In the lab, the (10-10) surface of ZnO (P63mc) shows an ionisation energy of 8 eV ((10-10) face).
Q: What does PBE+D3(BJ) give for wurtzite ZnO(10-10) surface (P6$_3$mc) (8.5 Å film)?
A: The ionisation energy is 5.81 eV.

Task: estimate the vdW-DF-cx result for zinc blende SiGe(110) surface (7.9 Å film, hydrogen-capped).
Answer: ionisation energy 4.61 eV

Q: What does DFT-PBEsol give for trigonal InAl$_2$P$_3$(11-20) surface (P3m1) (7.9 Å film)?
A: The ionisation energy is 5.61 eV.

Task: estimate the DFT-PBEsol result for a (11-20)-oriented film of CdZnS$_2$ (about 8 Å thick (on the ordered crystal's own axes), with Se for the outermost S).
Answer: ionisation energy 6.03 eV

Q: What does TPSS give for a (110)-oriented film of SnO$_2$ (about 7 Å thick, with Hf for the outermost Sn)?
A: The ionisation energy is 6.07 eV.

Q: What does DFT (LDA) give for a two-dimensional (2D) nanosheet of orthorhombic SnGeSe$_2$ (Pmc2$_1$) (3 layers) (remark: doubtful)?
A: The ionisation energy is 5.14 eV.

Q: What does r2SCAN+rVV10 give for rhombohedral InGaZnO$_4$(11-20) surface (R3m) (5.0 Å film)?
A: The ionisation energy is 5.96 eV.

Q: What does DFT-PBE give for the (10-11) facet of brizziite (NaSbO$_3$) (13.5 Å film)?
A: The ionisation energy is 6.31 eV.